Calculated properties

According to PBEsol, Ag2ZnSnS4 (I-42m) (remark: doubtful: the gap is so narrow that the bands may be crossed or inverted) has a calculated minimum direct band gap of 0.123 eV.

At the PBE level, hexagonal CaTiCo10 (P6/mmm) (-3% biaxial strain in the (0001) plane) (remark: doubtful) shows a volume per atom of 12.6 A^3/atom.

Experimentally, CaSi (Cmcm) has a formation enthalpy of -99.2 kJ/mol (give or take 0.023, at 298 K, from vapour pressures by Knudsen effusion). According to PBE, cubic CaSi (Fm-3m) has a formation energy of 0.22 eV per atom.

According to LDA, orthorhombic HfWO5 (Pmc21) has an electron effective mass of 2.32 mₑ.